First-principles data

## Sc4Ga3Si5 (scandium gallium silicide) (Cm)
PET-OMAD-S (machine-learned potential) results
incompressibility: 83 GPa

## Sc2Ti3N4 (scandium titanium nitride) (P-3m1)
r²SCAN+rVV10 results
V/N: 11.1 Å^3/atom

## Pd-In-Sn-Bi compound Pd3InSnBi (R3)
OFR2 results
V/N: 20.3 Å^3/atom

## Be3 S7 Se1 Zn5 (P3m1)
r²SCAN results
V/N: 18.0 Å^3/atom

## Sc-Cu-Sn compound ScCuSn (P63mc)
PET-OMAD-S (machine-learned potential) results
remark: without LO-TO splitting
highest Γ-point phonon frequency: 245 1/cm

## Ni-Ag-Al compound NiAgAl (Cmcm)
r²SCAN results
remark: doubtful: it relaxed to a cell whose proportions differ from the given one's by over 8%; without LO-TO splitting
highest Γ-point phonon frequency: 345 1/cm

## Ca2Ta2O7 (calcium tantalum oxide) (P-1)
PET-OMat-S (machine-learned potential) results
V/N: 15.4 Å^3/atom
measured: Ca2Ta2O7 (Fd-3m): volume = 12.67 Å³/atom (diffraction)

## ScHfNbO6 (scandium hafnium niobium oxide) (P-31c)
SevenNet-0 (machine-learned potential) results
incompressibility: 152 GPa

## Mg1 Pb3 Se2 Te2 (R3m), biaxial ε_∥ = +1%, (10-10) plane
SevenNet-0 (machine-learned potential) results
V/N: 30.5 Å^3/atom

## Ir-Pt-Ag-Cu compound IrPtAg2Cu6 (Pm)
PET-OMat-S (machine-learned potential) results
E_f: 0.06 eV/atom

## AlB3Sb4 (R3m)
r²SCAN results
calculated density: 5.463 g/cm^3
average nearest-neighbour interatomic distance: 2.323 Å
a-axis lattice constant: 3.854 Å
length of lattice vector c: 38.74 Å
first-shell ⟨d⟩ at the Sb site: 2.327 Å

## chalcopyrite CdSnP2 (I-42d)
r²SCAN results
remark: without LO-TO splitting
highest Γ-point phonon frequency: 345 1/cm

## Ba2AgSi (R3m)
HSE06 results
density of states N(E) averaged over approximately E_F ± 0.2 eV: 0.387 states/eV per atom
⟨v_F⟩: 3.762 10⁵ m/s
isotropic shear modulus μ (Hill approximation): 7.33 GPa
isotropic Young's modulus in the Voigt–Reuss–Hill (VRH) scheme: 19.07 GPa
stiffness matrix element C11: 53.49 GPa
stiffness matrix element C12: 11.22 GPa

## Be3 Mg1 Se1 Te3 (R3m), uniaxial strain ∥ [0001]: -0.8%
r²SCAN results
strain energy per atom: 0.547 meV per atom
longitudinal stress in uniaxial tension (+) or compression (−): -0.924 GPa

## O8 Si1 Ti1 Zr2 (Imm2)
PBEsol results
E_f: -3.15 eV/atom

## kesterite-type Cu2ZnGeTe4
PET-OMAD-S (machine-learned potential) results
E_f: -0.13 eV/atom

## Al3 Ga1 N2 P2 (Cmm2)
N12 results
V/N: 14.4 Å^3/atom

## γ-GaSe (R3m), +2.4% uniaxial strain along [1-100]
HSE06+D3 results
a-axis lattice constant: 3.822 Å
length of lattice vector c: 24.34 Å
calculated density: 4.883 g/cm^3
average nearest-neighbour interatomic distance: 2.456 Å
shortest Ga–X distance (X in the first shell): 2.450 Å
distance from gallium to the furthest atom in its first coordination sphere: 2.480 Å
measured: unstrained GaSe (phase not stated): density = 5.03 g/cm³ (298 K); unstrained GaSe (γ, R3m): a = 3.747, c = 23.91 Å

## Bi3 S3 Sb1 Te3 (Pm), uniaxial strain ∥ [010]: -1.6%
r²SCAN+D3(BJ) results
V/N: 29.9 Å^3/atom

## Rb3In2I5 (rubidium indium iodide) (C2/m)
PBEsol results
lowest optical phonon frequency at Γ (imaginary shown as negative): 29.17 1/cm

## MgAu5As (magnesium gold arsenide) (P4/mmm)
vdW-DF-C09 results
E_f: -0.08 eV/atom

## SrN6 (Fddd), at 7.5 GPa
PBEsol results
V/N: 12.7 Å^3/atom

## TaCuAl (I4mm)
r²SCAN results
a-axis lattice constant: 2.872 Å
length of lattice vector c: 10.62 Å
calculated density: 10.29 g/cm^3
average nearest-neighbour interatomic distance: 2.593 Å

## S1 Sn1 Te1 (P3m1)
HSE06+D3(BJ) results
V/N: 25.5 Å^3/atom